Formula  Space group  Case  Theory  Remark  Result  experimental value
gamma-GaSe  R3m, #160  -  r2SCANh  -  calculated minimum vertical band gap 1.966 eV  band gap 2.0 eV
Be4FeGe  F-43m  on the lattice of Be4FeSi  PET-OMat-S (machine-learned potential)  -  longitudinal sound velocity vl (polycrystalline) 8.558 km/s; transverse sound velocity vt of the polycrystalline aggregate 5.303 km/s; θD from the mean sound velocity 857.5 K  -
InHf3Bi5  P6/mmm, #191  -  r²SCAN  doubtful  electronic density of states near the Fermi level (within about 0.2 eV) 0.628 states/eV per atom  -
WRh2Al3  P4/mmm, #123  -  PBEsol  -  electronic density of states near the Fermi level (within about 0.2 eV) 0.643 states/eV per atom  -
Sc5RhZn4  P4/mmm, #123  -  HSE06  doubtful: it includes the strain energy of another functional's geometry  formation enthalpy -0.6 eV per atom  -
MnFe2Al4  R-3m  at 5 GPa  TASK  -  net magnetic moment μ 0.0 μB per atom  -
ScInPbBr6  P312, #149  -  r²SCAN  -  calculated minimum vertical band gap 2.781 eV  -
rock-salt KH  -  -  PBEsol  -  cell volume per atom 22 Å^3/atom  volume 23.15 Å³/atom (diffraction)
In3BP4  Imm2  +2.4% biaxial strain in the (001) plane, other dimensions held  PBEsol  -  calculated VBM–CBM gap 0.0 eV  -
AuCoS2  R-3m  -  MACE-MPA-0 (machine-learned potential)  -  formation enthalpy -0.3 eV per atom  -
HfVPt2Se8  P2/m, #10  non-spin-polarized  HSE06+D3(BJ)  -  electronic density of states near the Fermi level (within about 0.4 eV) 0.200 states/eV per atom  -
zinc-blende GaN  F-43m  +1.6% uniaxial strain along [110]  HSE06  -  volumetric mass density 6.067 g/cm³; mean nearest-neighbour distance 1.948 angstrom; shortest N–neighbor distance in the first coordination shell 1.948 angstrom; longest N bond length in the first coordination shell 1.957 angstrom; ⟨ε⊥⟩ -0.395 %  unstrained GaN (zincblende, F-43m): density 6.095 g/cm³